Calculated properties

Cs4Li3AgTi2Te8 (#5) (+2% biaxial strain in the (001) plane) was studied in DFT-PBEsol, where its electron effective mass equals 1.86 m0.

K2ZnGeSe4 (#125) was studied in DFT-r2SCAN, where its harmonic mean of the directional hole effective masses equals 0.973 m0.

Y2MnZrS6 (yttrium manganese zirconium sulfide) (#146) was studied in DFT-PBEsol (remark: without LO-TO splitting), where its highest Γ-point phonon frequency equals 341 cm^-1.

Experimentally, C38H40Cl6N6O2S2 (P-1) has a = 8.365, b = 10.028, c = 14.09 Å (single crystal, 173 K, single-crystal X-ray diffraction, on the paper's own axes). C38H40Cl6N6O2S2 (#2) (at 0.5 GPa) was studied in rVV10 (remark: doubtful), where its a-axis lattice constant equals 8.056 Å.

As measured, unstrained ZnV2O6 (C2/m) has a band gap of 2.09 eV (powder, diffuse reflectance). brannerite-type ZnV2O6 (C2/m) (+3% biaxial strain in the (010) plane, other dimensions held) was studied in vdW-DF-C09, where its calculated VBM–CBM gap equals 2.36 eV.

SbSe2 (#12) (started as C2/m) was studied in SCAN0, where its calculated VBM–CBM gap equals 1.90 eV.

Within DFT-r2SCAN, Cu2HgSiSeTe3 (#8) is found to have a ⟨d⟩ from the Si site to its 4 NNs of 2.493 Å.

Within DFT (LDA), Sr2HfNiO6 (strontium hafnium nickel oxide) (#123) (P4/mmm order with 33% unlike pairs) (remark: doubtful) is found to have a magnetic moment per atom of 0.08 μ_B/atom.